{"formula": "HfRhPdCu", "sg": "Pmmm", "xc": "DFT (PBEsol)", "cell volume per atom [Å3/atom]": 14.6}
{"formula": "ScCdNi4", "sg": "F-43m", "xc": "HSE03", "cell volume per atom [Å3/atom]": 13.3}
{"formula": "Ta2Nb2Pt", "sg": "Cm", "case": "+2.4% uniaxial strain along [010]", "xc": "BEEF-vdW", "cell volume per atom [Å3/atom]": 17.8}
{"formula": "TaRh2", "sg": "Cmcm", "xc": "HISS", "cell volume per atom [Å3/atom]": 14.8}
{"formula": "monoclinic AgNiPd3", "sg": "C2/c, monoclinic", "xc": "EAM (force field)", "cell volume per atom [Å3/atom]": 14.6}
{"formula": "cubic Be4OSe3", "sg": "P-43m, cubic", "xc": "DFT (r2SCAN)", "cell volume per atom [Å3/atom]": 14.1}
{"formula": "trigonal BGa5N6", "sg": "P3m1, trigonal", "xc": "DFT (r2SCAN)", "cell volume per atom [Å3/atom]": 10.5}
{"formula": "BaSr2Bi2", "sg": "P-3m1", "xc": "PBEsol+D3", "remark": "doubtful: it relaxed to a cell whose proportions differ from the given one's by over 8%", "cell volume per atom [Å3/atom]": 41.0}
{"formula": "tetragonal InLuNSc2", "sg": "P4/mmm, tetragonal", "xc": "DFT (r2SCAN)", "cell volume per atom [Å3/atom]": 18.5}
{"formula": "tetragonal RuSnTiZn", "sg": "I-4m2, tetragonal", "xc": "DFT-LDA", "cell volume per atom [Å3/atom]": 15.1}
{"formula": "cubic CuMoNbTi", "sg": "F-43m, cubic", "case": "(001)-plane biaxial strain: -0.5%", "xc": "hybrid DFT (HSE06)", "cell volume per atom [Å3/atom]": 15.4}
{"formula": "cubic ordered Sr0.75Ca0.25F2", "sg": "Pm-3m, cubic", "xc": "PET-OMAD-S (machine-learned potential)", "cell volume per atom [Å3/atom]": 15.2}
{"formula": "triclinic Ag2Cs2S3SeZr", "sg": "P1, triclinic", "xc": "DFT (r2SCAN)", "cell volume per atom [Å3/atom]": 30.3}
{"formula": "monoclinic Co3Ni8Pd", "sg": "C2/m, monoclinic", "xc": "hybrid DFT (HSE06)", "remark": "doubtful: the cell isn't fully relaxed", "cell volume per atom [Å3/atom]": 11.8}
{"formula": "trigonal Al5As3GaP3", "sg": "P3m1, trigonal", "xc": "DFT (r2SCAN)", "cell volume per atom [Å3/atom]": 21.7}
{"formula": "PbSi7C2Ge6", "sg": "Imm2", "case": "+0.8% uniaxial strain along [001]", "xc": "hybrid DFT (HSE06)", "cell volume per atom [Å3/atom]": 18.9}
{"formula": "orthorhombic Al2Te5", "sg": "Cmc2_1, orthorhombic", "xc": "optB88-vdW", "cell volume per atom [Å3/atom]": 34.2}
{"formula": "trigonal O6RuSrTe", "sg": "P312, trigonal", "xc": "DFT (r2SCAN)", "cell volume per atom [Å3/atom]": 14.2}
{"formula": "cubic strontium hexafluorogermanate", "sg": "Fm-3m, cubic", "case": "(111)-plane biaxial strain: -2.4%", "xc": "DFT (r2SCAN)", "cell volume per atom [Å3/atom]": 18.4}
{"formula": "monoclinic mercury sulfide", "sg": "C2, monoclinic", "xc": "HSE06+D3(BJ)", "cell volume per atom [Å3/atom]": 23.0, "experiment": "HgS (F-43m): volume = 25.05 Å³/atom (diffraction)"}
{"formula": "monoclinic ordered ZnS0.6Se0.4", "sg": "Cm, monoclinic", "xc": "DFT (PBEsol)", "cell volume per atom [Å3/atom]": 20.4}
{"formula": "tetragonal ClFRb", "sg": "I4/mmm, tetragonal", "xc": "TPSS", "cell volume per atom [Å3/atom]": 26.5}
{"formula": "tetragonal Ag2Ga3Ta", "sg": "P4mm, tetragonal", "xc": "DFT (PBEsol)", "cell volume per atom [Å3/atom]": 16.7}
{"formula": "Ti6AgAu", "sg": "Pm-3", "xc": "hybrid DFT (HSE06)", "cell volume per atom [Å3/atom]": 16.5}
{"formula": "BaSr2CaSe4", "sg": "Cmmm", "case": "+1.5% biaxial strain in the (010) plane", "xc": "PET-OMAD-S (machine-learned potential)", "cell volume per atom [Å3/atom]": 30.7}
{"formula": "Cr3Co", "sg": "Pmmm", "xc": "DFT (PBEsol)", "cell volume per atom [Å3/atom]": 11.0}
{"formula": "tetragonal IrRu2Si3", "sg": "P4/mmm, tetragonal", "xc": "DFT-LDA", "cell volume per atom [Å3/atom]": 12.5}
{"formula": "cubic InMgSc2", "sg": "Fm-3m, cubic", "xc": "HSE03", "cell volume per atom [Å3/atom]": 22.4}
{"formula": "trigonal CRuTiV", "sg": "P-3m1, trigonal", "xc": "DFT (r2SCAN)", "cell volume per atom [Å3/atom]": 11.9}
{"formula": "Ti4ZnC2Sb", "sg": "P-6m2", "xc": "vdW-DF2", "cell volume per atom [Å3/atom]": 15.4}
{"formula": "tetragonal GaIrMg", "sg": "I4mm, tetragonal", "xc": "DFT (r2SCAN)", "cell volume per atom [Å3/atom]": 15.1}
{"formula": "rhombohedral Ba2Rh2Zn", "sg": "R-3m, rhombohedral", "case": "(0001)-plane biaxial strain: -1.6%", "xc": "DFT (r2SCAN)", "cell volume per atom [Å3/atom]": 32.2}